{"compound": "BaCa5", "space_group": "C2/m", "method": "r2SCAN", "volume [Å³ per atom]": 46}
{"compound": "rock-salt PbSe", "space_group": "Fm-3m", "method": "PET-OMat-S (machine-learned potential)", "volume [Å³ per atom]": 30, "experiment": "volume = 28.67 Å³/atom (298 K, diffraction)"}
{"compound": "orthorhombic NbB2", "space_group": "Cmmm", "method": "optB88-vdW", "volume [Å³ per atom]": 9}
{"compound": "chalcopyrite CuAlS2", "space_group": "I-42d", "method": "MACE-MPA-0 (machine-learned potential)", "volume [Å³ per atom]": 19, "experiment": "volume = 18.57 Å³/atom (diffraction)"}
{"compound": "monoclinic CaMgH4", "space_group": "P2_1/m", "method": "LDA", "volume [Å³ per atom]": 10}
{"compound": "tetragonal RhPb2", "space_group": "I4/mcm", "method": "PET-OMat-S (machine-learned potential)", "volume [Å³ per atom]": 23, "experiment": "volume = 21.64 Å³/atom (diffraction)"}
{"compound": "tetragonal K2NaSbS4", "space_group": "I-42m", "method": "SevenNet-l3i5 (machine-learned potential)", "volume [Å³ per atom]": 28}
{"compound": "Nb2CN", "space_group": "Imm2", "method": "PBE", "volume [Å³ per atom]": 11}
{"compound": "monoclinic W3GeSi5", "space_group": "Cm", "method": "PET-OMAD-S (machine-learned potential)", "volume [Å³ per atom]": 14}
{"compound": "rhombohedral Y3TlZnAsP3", "space_group": "R3m", "method": "PBE", "volume [Å³ per atom]": 31}
{"compound": "monoclinic AlB3N4", "space_group": "Pm", "method": "GFN1-xTB (tight binding)", "volume [Å³ per atom]": 8}
{"compound": "orthorhombic SnGeCSiO8", "space_group": "Imm2", "method": "MACE-MPA-0 (machine-learned potential)", "volume [Å³ per atom]": 13}
{"compound": "orthorhombic MnFe2Co", "space_group": "Imm2", "method": "PET-OMat-S (machine-learned potential)", "volume [Å³ per atom]": 11}
{"compound": "trigonal MgZnO2", "space_group": "P3m1", "method": "PBEsol", "volume [Å³ per atom]": 12}
{"compound": "orthorhombic Ni4HfZrSi4", "space_group": "Cmmm", "method": "MACE-MPA-0 (machine-learned potential)", "volume [Å³ per atom]": 14}
{"compound": "monoclinic Bi3SbSeTe5", "space_group": "Cm", "method": "SevenNet-l3i5+D3(BJ) (machine-learned potential)", "volume [Å³ per atom]": 32}
{"compound": "orthorhombic RuNiSi2", "space_group": "Pmn2_1", "method": "PET-OMat-S (machine-learned potential)", "volume [Å³ per atom]": 13}
{"compound": "trigonal WMoN2", "space_group": "P3m1", "method": "PET-MAD-S 1.6 (machine-learned potential)", "volume [Å³ per atom]": 12}
{"compound": "trigonal PdNi2", "space_group": "P-3m1", "method": "PBE", "volume [Å³ per atom]": 13}
{"compound": "monoclinic Ge2Sb2S5", "space_group": "Cm", "method": "r2SCAN", "volume [Å³ per atom]": 24}
{"compound": "tetragonal Rb2TeBr5Cl", "space_group": "I4mm", "method": "LDA", "volume [Å³ per atom]": 31}
{"compound": "hexagonal GdCl3", "method": "PBE", "volume [Å³ per atom]": 25, "experiment": "volume = 24.09 Å³/atom (diffraction)"}
{"compound": "antifluorite Mg2Ge", "method": "r2SCAN", "volume [Å³ per atom]": 21}
{"compound": "Si7Ge", "space_group": "P-43m", "method": "GFN1-xTB (tight binding)", "volume [Å³ per atom]": 22}
{"compound": "CsCl-type IrAl", "method": "PBEsol", "volume [Å³ per atom]": 13}
{"compound": "cubic Sr4ZrTi3O12", "space_group": "Im-3m", "method": "SevenNet-0+D3(BJ) (machine-learned potential)", "volume [Å³ per atom]": 13}
{"compound": "NiCu2", "space_group": "Fm-3m", "method": "PET-OMat-S (machine-learned potential)", "volume [Å³ per atom]": 14}
{"compound": "NiO", "space_group": "Fm-3m", "method": "PET-OMAD-S (machine-learned potential)", "volume [Å³ per atom]": 9, "experiment": "volume = 9.11 Å³/atom (diffraction)"}
{"compound": "rhombohedral CrBr3", "method": "LDA", "volume [Å³ per atom]": 25, "experiment": "volume = 25.74 Å³/atom (diffraction)"}
{"compound": "t-ZrO2", "method": "LDA", "volume [Å³ per atom]": 11, "experiment": "volume = 11.13 Å³/atom (diffraction)"}
{"compound": "monoclinic Mg2CdHg3S6", "space_group": "Cm", "method": "PBEsol", "volume [Å³ per atom]": 24}
{"compound": "orthorhombic Sr2HfO4", "space_group": "Pbam", "method": "PBE", "volume [Å³ per atom]": 15}